Simulation summary

CsClO₄ in P4/nbm, No. 125 by DFT-r2SCAN => volume 20 Å³/atom [lab value: CsClO4 (F-43m): volume = 21.01 Å³/atom (diffraction)]
Sc₂MnS₄ in Imma, No. 74 by DFT-r2SCAN => volume 22 Å³/atom [lab value: Sc2MnS4 (Fd-3m): volume = 21.30 Å³/atom (diffraction)]
NiPa₂C₂ in I4/mmm, No. 139 by DFT-r2SCAN => volume 15 Å³/atom
RbInGeCl6 in P-1 by DFT-r2SCAN => volume 30 Å³/atom